First-principles data

K<sub>15</sub>In<sub>7</sub>Ir<sub>8</sub>O<sub>30</sub> (space group P-1, no. 2); HSE06; calculated energy band gap 2.85 eV
Ca2YCuS4 (space group Pnma); r²SCAN; bulk modulus 60 GPa
Ni2TiSi2O8 (space group P21), element: Li; derived from the filling of voids (a learned potential's choice of filling); Li insertion capacity 75 mAh/g
K<sub>4</sub>IrO<sub>5</sub> (space group I4, no. 79); r²SCAN; atomic volume 17.4 A^3/atom
Co2Se3 (space group Pbcn); r²SCAN+rVV10; bulk modulus 127 GPa
Ca<sub>3</sub>(PO<sub>4</sub>)<sub>2</sub> (space group R-3m, no. 166), F substitutional on O (F<sub>O</sub>); the study of a defect in HSE06 (on r²SCAN's structures); E<sub>C</sub> − E<sub>D</sub> of the dopant (HSE06) 2.42 eV; defect acceptor ionization energy E<sub>A</sub> − E<sub>V</sub> calculated with HSE06 5.07 eV; ionisation energy of the defect's deepest level with respect to the nearer band edge (HSE06) 2.42 eV
B<sub>2</sub>SO<sub>6</sub> (space group P2<sub>1</sub>/c, no. 14); r²SCAN+rVV10; modulus of rigidity (G) 33 GPa; elastic modulus (E) 76 GPa
HfVS<sub>4</sub>(001) surface (space group P2/m, no. 10); r²SCAN+rVV10; surface formation energy 0.18 J/m^2
Mn<sub>5</sub>O<sub>8</sub> (space group R-3m, no. 166); r²SCAN+U; formation enthalpy -1.97 eV/atom
HfCoGa5 (space group P4/mmm), (102) surface, no spin; r²SCAN; electron work function 4.35 eV
YHf<sub>4</sub>N<sub>6</sub> (space group Cmcm, no. 63); r²SCAN; magnetization M 0.00 μB/atom
K2NiS2 (space group Immm), neutral S vacancy, S-rich; r²SCAN; defect formation energy 3.14 eV
CoBe (space group Pm-3m); r²SCAN; atomic volume 8.5 A^3/atom; vs expt.: volume = 8.85 Å³/atom (diffraction)
AlSi4C4N (space group Pmn21), (010) surface; r²SCAN; surface formation energy 2.41 J/m^2
RaCu<sub>2</sub>TiS<sub>4</sub> (space group P222<sub>1</sub>, no. 17); r²SCAN+rVV10; atomic volume 24.3 A^3/atom
AlTi<sub>3</sub>O<sub>8</sub> (space group Pmmn, no. 59); HSE06; atomic volume 11.0 A^3/atom
orthorhombic CaHfO<sub>3</sub>; a hybrid's calculation of manganese's light (HSE06 ΔSCF on r²SCAN+U's structure, scaled to measurement); Mn²⁺ emission energy 2.02 eV
Y2HgSe2S2 (space group P-3m1); r²SCAN+rVV10; magnetization M 0.00 μB/atom
Mo<sub>2</sub>ZnSi<sub>2</sub>(110) surface (space group P4/mbm, no. 127); r²SCAN; electron work function 4.23 eV
BPH (space group Cm); HSE06; calculated minimum vertical gap between the valence and conduction bands 2.94 eV
Ba2ZrSe2S2 (space group I4/mmm); vdW-DF3-opt2; magnetization M 0.00 μB/atom
CaCu5-type YCo<sub>5</sub>(30-31) surface; r²SCAN; electron work function 3.84 eV
VNiPt (space group Cmcm), (111) surface; r²SCAN; electron work function 4.46 eV
Al<sub>2</sub>GeTe (space group P3m1, no. 156); r²SCAN; atomic volume 28.1 A^3/atom
RuNb<sub>2</sub>O<sub>6</sub> (space group P4<sub>2</sub>/mnm, no. 136); a learned potential, on a structure that the potential relaxed and DFT didn't; MLIP-relaxed volume (no DFT relaxation) 11.32 A^3/atom; E<sub>f</sub> (MLIP energy and geometry, not DFT-relaxed) -2.339 eV/atom; machine-learned force field energy above the hull of competing phases (MLFF-optimised geometry, not optimised by DFT) 62 meV atom⁻¹
N-melilite (Y<sub>2</sub>Si<sub>3</sub>O<sub>3</sub>N<sub>4</sub>); r²SCAN; atomic volume 11.8 A^3/atom
CsRbLiGaAs<sub>2</sub> (space group C2/m, no. 12); HSE06+D3; calculated energy band gap 1.71 eV
Y<sub>2</sub>PtN<sub>2</sub> (space group I4/mmm, no. 139); r²SCAN+rVV10; bulk modulus 169 GPa
Li<sub>3</sub>Sn<sub>7</sub>Te<sub>10</sub>(110) surface (space group P4/mmm, no. 123); r²SCAN; surface formation energy 0.17 J/m^2
Tl<sub>4</sub>Ca<sub>8</sub>MnTa<sub>10</sub>NbO<sub>39</sub> (space group P1, no. 1); r²SCAN+U; atomic volume 14.2 A^3/atom
Ta<sub>7</sub>WSi<sub>16</sub> (space group P3<sub>1</sub>21, no. 152); PBEsol; ρ<sub>calc</sub> 9.28 g/cc; electronic density of states at the Fermi level N(E<sub>F</sub>) 0.40 per eV per atom
Sr<sub>8</sub>Ca<sub>7</sub>CuO<sub>16</sub> (space group P1, no. 1); r²SCAN; atomic volume 15.5 A^3/atom